Experimentally, Cs2AgVS4 (Fddd) has a = 5.846, b = 13.943, c = 24.241 Å (on the paper's own axes). Within optB88-vdW, Cs₂AgVS₄ in Fddd, No. 70 is found to have a cell parameter a of 5.840 Å, a cell length b of 13.949 Å and a c-axis length of 23.994 Å.